Crystal  Symmetry  System  lab value  Theory  Remark  Result
ordered In₀.₅Ga₀.₅P  No. 123  -  -  MACE-MPA-0 (machine-learned potential)  -  mean atomic volume 19.1 Å³/atom
AlGaInP₃  No. 156  -  -  GFN1-xTB (tight binding)  -  mean atomic volume 23.2 Å³/atom
ordered In₀.₅Al₀.₅P  No. 156  -  -  PBEsol  -  mean atomic volume 22.8 Å³/atom
LiLu  No. 221  on the lattice of LuAu  -  r2SCAN  -  density of states N(E) averaged over approximately EF ± 0.2 eV 0.857 states/eV per atom; average Fermi velocity 3.764 10⁵ m/s; Voigt–Reuss–Hill shear modulus 26.42 GPa; VRH Young's modulus 66.99 GPa; elastic stiffness coefficient c11 70.79 GPa; elastic stiffness coefficient c12 36.71 GPa
cubic Laves phase W₂Zr  -  -  volume 18.51 Å³/atom (diffraction)  PET-OMAD-S (machine-learned potential)  -  mean atomic volume 18.2 Å³/atom
B1 magnesium sulfide  -  -  -  PBE+D3(BJ)  -  electron effective mass 0.34 m0
rock-salt calcium sulfide  No. 225  +1.5% biaxial strain in the (001) plane  -  GLLB-SC  -  mh* (harmonic average over directions) 0.608 m0
CuAl  No. 129  on the lattice of TiCu  -  LAK  -  density of states N(E) averaged over approximately EF ± 0.2 eV 0.273 states/eV per atom; average Fermi velocity 8.138 10⁵ m/s
AlRhTaTi  No. 99  -  -  PET-MAD-S 1.6 (machine-learned potential)  -  K0 162 GPa
Zn2SeTe  P-4m2  -  -  PBEsol+D3(BJ)  -  mean atomic volume 24.2 Å³/atom
silver (Ag)  -  +4.5% shear strain between [001] and [110]  unstrained Ag (Fm-3m): plasma energy 9.2 eV (Drude fit with constant interband permittivity)  PBE  -  density of states N(E) averaged over approximately EF ± 0.2 eV 0.273 states/eV per atom; average Fermi velocity 13.92 10⁵ m/s; free-carrier plasma energy averaged over all directions 8.963 eV; (ρλ)_avg over directions 8.744 10⁻¹⁶ Ω m²; tangential stress 1.234 GPa
zinc-blende Sn₀.₅Ge₀.₅  -  -  -  PBEsol  -  mean atomic volume 28.5 Å³/atom
AlGaInN₃  No. 156  -2.4% biaxial strain in the (0001) plane  -  LAK  -  calculated min. direct gap 1.351 eV
IrScSi₃  No. 107  -  -  r2SCAN  -  K0 139 GPa
ceria (cerium dioxide)  -  at 4 GPa  CeO2 (fluorite, Fm-3m) at ambient pressure: a = 5.41 Å (X-ray diffraction), density 7.13 g/cm³  PBEsol  -  lattice constant a 5.362 angstrom; ρ 7.414 g/cc; average nearest-neighbor distance ⟨dNN⟩ 2.322 angstrom; shortest Ce–neighbor distance in the first coordination shell 2.322 angstrom; longest Ce bond length in the first coordination shell 2.322 angstrom; ΔV/V -1.958 %
AlNbTiC  No. 187  -  -  SevenNet-l3i5 (machine-learned potential)  -  elastic stiffness coefficient c44 70.43 GPa; ν (Hill average) 0.302; longitudinal sound velocity vl (polycrystalline) 6.835 km s⁻¹; transverse elastic wave velocity in the polycrystal 3.639 km s⁻¹; Debye temperature from elastic constants 498.0 K
rock-salt strontium sulfide  -  -  volume 27.27 Å³/atom (diffraction)  PET-OMat-S (machine-learned potential)  -  mean atomic volume 27.9 Å³/atom
graphite (C)  P63/mmc  -  bulk modulus 33 GPa (graphite, 298 K)  rev-vdW-DF2  -  K0 160 GPa
NbW  Cmme  -  -  PBEsol  -  mean atomic volume 16.5 Å³/atom
In₂NAs  No. 115  -  -  PBEsol  without LO-TO splitting  top zone-centre optical mode 405 1/cm
GaBP2  P3m1  -  -  PET-OMAD-S (machine-learned potential)  -  elastic stiffness coefficient c44 60.75 GPa; ν (Hill average) 0.240; estimated Vickers hardness (empirical correlation) 10.12 GPa; longitudinal sound velocity vl (polycrystalline) 7.167 km s⁻¹; transverse elastic wave velocity in the polycrystal 4.191 km s⁻¹; Debye temperature from elastic constants 554.9 K
rock-salt PbTe  Fm-3m  -  shear modulus 22 GPa (cubic, polycrystal, 293 K), Young's modulus 54.1 GPa (rock salt, ultrasonic sound velocity), Poisson's ratio 0.26, longitudinal speed of sound 2910 m/s (300 K, ultrasonic pulse-echo), transverse speed of sound 1600 m/s (NaCl type), Debye temperature 125 K (cubic, single crystal)  PET-OMAD-S (machine-learned potential)  -  Voigt–Reuss–Hill shear modulus 19.86 GPa; VRH Young's modulus 51.02 GPa; ν (Hill average) 0.284; longitudinal sound velocity vl (polycrystalline) 2.814 km s⁻¹; transverse elastic wave velocity in the polycrystal 1.545 km s⁻¹; Debye temperature from elastic constants 159.2 K
fluorite-type Ga₂Au  -  -  -  PBE  -  density of states N(E) averaged over approximately EF ± 0.2 eV 0.328 states/eV per atom; average Fermi velocity 11.13 10⁵ m/s; Voigt–Reuss–Hill shear modulus 16.23 GPa; VRH Young's modulus 45.17 GPa; elastic stiffness coefficient c11 83.62 GPa; elastic stiffness coefficient c12 62.70 GPa
ordered Mg₀.₅Zn₀.₅O  No. 160  -  -  PBEsol  -  mean atomic volume 11.9 Å³/atom
trigonal magnesium arsenide  -  -  -  PET-OMAD-S (machine-learned potential)  -  elastic stiffness coefficient c44 26.28 GPa; ν (Hill average) 0.303; longitudinal sound velocity vl (polycrystalline) 4.962 km s⁻¹; transverse elastic wave velocity in the polycrystal 2.640 km s⁻¹; Debye temperature from elastic constants 318.4 K
wurtzite ZnSe  P63mc  -  ZnSe (zinc blende, F-43m): highest zone-centre phonon 205 cm⁻¹ (powder, 300 K, Raman scattering)  PBEsol  without LO-TO splitting  top zone-centre optical mode 214 1/cm
AlNiCoTa  No. 99  on the lattice of TaRuNiAl  -  PBEsol  -  net spin moment 0.17 Bohr magnetons per atom
In₂ScYN₄  No. 99  -  -  PBEsol  doubtful  mh* (harmonic average over directions) 0.754 m0
Al₂ScN₃  No. 119  -  -  PBE  doubtful  mh* (harmonic average over directions) 1.782 m0
Ca  Im-3m  -  -  MACE-MPA-0 (machine-learned potential)  -  ΔE vs. FCC -0.43 meV per atom
calcium carbide (CaC₂)  No. 139  +0.8% biaxial strain in the (100) plane  -  HSE06@PBE  -  calculated min. direct gap 3.645 eV
zinc-blende copper(I) bromide  -  -  volume 23.03 Å³/atom (diffraction)  PBE  -  mean atomic volume 23.4 Å³/atom